Simulation summary

compound & symmetry & system & functional & remark & result & lab value \\
\hline
BaAg$_{2}$SiS$_{4}$ & I222, #23 & in the BaAg$_{2}$SiSe$_{4}$ lattice & r²SCAN & - & lowest ω$_{opt}$(Γ) (< 0 if imaginary) 29.37 cm-1 & - \\
LuRuSn & P4/nmm & - & PET-OMat-S (machine-learned potential) & - & stiffness matrix element C44 10.62 GPa; ν$_{H}$ 0.341 & - \\
CaZnC2N4 & R-3m & 1 + 1 superlattice & GGA-PBEsol & - & compression modulus 94 GPa & - \\
Sr$_{2}$IrGe & Amm2, #38 & - & r²SCAN & - & heat of formation -0.55 eV per atom & - \\
ZrSnSe$_{2}$Te$_{2}$ & P3m1, #156 & - & rVV10 & - & lowest ω$_{opt}$(Γ) (< 0 if imaginary) 19.96 cm-1 & - \\
Ag$_{2}$HgGeTeS$_{3}$ & Cm, #8 & - & MACE-MPA-0 (machine-learned potential) & - & volume 26.0 Å^3/atom & - \\
tetragonal scheelite bismuth vanadium tetraoxide & I4$_{1}$/a, #88 & - & HSE & - & calculated band gap 3.29 eV & - \\
SrPdBi$_{2}$O$_{6}$ & R3, #146 & - & SevenNet-l3i5 (machine-learned potential) & doubtful: the cell is unstable against strain in DFT & shear modulus (VRH average) 19.33 GPa; E$_{VRH}$ 54.50 GPa; stiffness matrix element C11 141.8 GPa; stiffness matrix element C12 116.1 GPa; stiffness matrix element C13 78.87 GPa; stiffness matrix element C33 106.7 GPa & - \\
TiNi$_{2}$Si$_{2}$ & Fmmm, #69 & - & LDA & - & volume 12.2 Å^3/atom & - \\
Sn$_{3}$BiSbSe$_{6}$ & P312, #149 & - & HSEsol+SOC & doubtful: the cell and its end members may not have kept one structure & mixing energy relative to Sn$_{3}$Sb$_{2}$Se$_{6}$ and Sn$_{3}$Bi$_{2}$Se$_{6}$ in the P-31m structure 0.642 meV/atom & - \\
W4V2CN5 & P3m1 & - & mBEEF & - & D(E) averaged from about 0.4 eV below to about 0.4 eV above E$_{F}$ 0.536 states/eV per atom & - \\
TiTa$_{3}$Si$_{2}$ & Fmm2, #42 & - & r²SCAN & - & volume 15.8 Å^3/atom & - \\
KC2N2Br & C2/m & - & PET-MAD-S 1.6 (machine-learned potential) & - & volume 24.5 Å^3/atom & - \\
manganous oxide & P6$_{3}$mc, #186 & in the CdO lattice & r2SCAN+SOC & - & magnetization M 2.50 Bohr magnetons per atom & - \\
L12 Fe$_{3}$Ge & - & [111] axis strained uniaxially by -1% & HSE & - & D(E) averaged from about 0.2 eV below to about 0.2 eV above E$_{F}$ 0.308 states/eV per atom; electron spin polarization in an energy window around E$_{F}$ -21.10 %; highest spin moment of any atom 3.019 μB; total energy per atom referenced to zero strain 0.879 meV/atom; longitudinal stress in uniaxial tension (+) or compression (−) -2.246 GPa & unstrained Fe3Ge (Pm-3m): ordered moment = 2.2 μB (for Fe, magnetization and Mossbauer spectroscopy) \\
NiCr & Pmma, #51 & - & AM05 & - & calculated band gap 0.00 eV & - \\